Calculated properties

Experimentally, BaO (Fm-3m) has a cohesive energy of 983 kJ/mol (298 K, standard enthalpy of atomisation). Experimentally, BaO (halite, Fm-3m) has a density of 6.09 g/cm³ (calculated from molar volume).
Task: estimate the r²SCAN result for barium monoxide in P4/nmm, tetragonal.
Answer: density 6.90 g/cm³, energy above competing phases 280 meV/atom and cohesive energy 4.92 eV/atom

Task: estimate the PBE result for defect chalcopyrite HgAl2Se4 in I-4, tetragonal.
Answer: formation energy -0.70 eV per atom

As measured, KAu2 (P63/mmc) has a volume of 22.34 Å³/atom (diffraction).
Q: What does PBE give for C14 Laves phase KAu2?
A: The volume is 23.7 Å³ per atom.

Q: What does r²SCAN give for Ti2Nb4HgZn in Pmmm?
A: The volume is 17.4 Å³ per atom.

Q: What does mBJ give for K3NaAlH6 in P-3m1?
A: The theoretical excess of the least direct gap over the band gap in mBJ is 0.29 eV.

Q: What does r²SCAN give for KHg2InO4 in P-1, triclinic?
A: The volume is 17.3 Å³ per atom.

Q: What does r2SCANh give for BaCaTh2O6 in Pmc21, orthorhombic?
A: The formation energy is -3.62 eV per atom.

Q: What does r2SCAN+rVV10 give for AuInTe2 in P42/mbc, tetragonal?
A: The density is 7.77 g/cm³, the energy above competing phases is 73 meV/atom, the cohesive energy is 3.07 eV/atom and the states at Fermi level is 0.01 per eV per atom.

Task: estimate the r²SCAN result for Li6Hg2S5 in C2/m, monoclinic.
Answer: density 3.61 g/cm³, energy above competing phases 29 meV/atom and cohesive energy 3.03 eV/atom

Q: What does HSE06 give for LiLuO2 in I41/amd?
A: The theoretical least direct gap is 5.88 eV.

Q: What does r²SCAN give for Ta4Ni2C3 in P4/mmm, tetragonal?
A: The largest atomic moment is 0.10 μB, the magnetisation is 0.03 T, the size of the spin polarisation at Fermi level is 18 % and the lead of parallel spins over the best other order is 1 meV per magnetic atom.

Task: estimate the r²SCAN result for Ge2(CN2)N2 in Pc.
Answer: volume 14.3 Å³ per atom

In experiments on Na2CO3 (C2/m), the volume is 11.52 Å³/atom (diffraction).
Task: estimate the HSE06 result for soda ash in P-62m, hexagonal.
Answer: volume 11.1 Å³ per atom

Task: estimate the r2SCAN+rVV10 result for Cd(NH2)I in Pmm2, orthorhombic.
Answer: volume 18.2 Å³ per atom

Task: estimate the r²SCAN result for KPt2Zn2 in I4/mmm, tetragonal.
Answer: formation energy -0.35 eV per atom

Experimentally, Lu2MnS4 (Fd-3m) has a density of 5.44 g/cm³ (spinel).
Q: What does PBE give for Lu2MnS4 in Fd-3m?
A: The density is 5.44 g/cm³, the energy above competing phases is 13 meV/atom and the cohesive energy is 5.11 eV/atom.

Task: estimate the r²SCAN result for RbTl2TaS4 in Ama2, orthorhombic.
Answer: volume 30.2 Å³ per atom

Q: What does r²SCAN give for manganese monochloride in R-3m, rhombohedral?
A: The theoretical least direct gap is 1.94 eV.

Q: What does r²SCAN give for Mn2FeB2 in P4/mbm?
A: The volume is 8.9 Å³ per atom.

Q: What does r2SCAN+U give for K3Sc2V2F13 in I4/mmm, tetragonal?
A: The formation energy is -3.54 eV per atom.

Q: What does PBEsol give for Li2TiSiO5 in P-1?
A: The magnetic moment is 0.00 μB per atom.

Experimentally, SrAgBi (P63/mmc) has a volume of 29.10 Å³/atom (diffraction).
Task: estimate the r²SCAN result for SrAgBi in P63/mmc, hexagonal.
Answer: volume 30.3 Å³ per atom

Task: estimate the r2SCAN+U result for iron(II) phosphite in P21, monoclinic.
Answer: largest atomic moment 3.32 μB, magnetisation 0.00 T and lead of parallel spins over the best other order -6 meV per magnetic atom

Q: What does PBE give for Ta8GeTe in P4/nmm, tetragonal?
A: The formation energy is -0.10 eV per atom.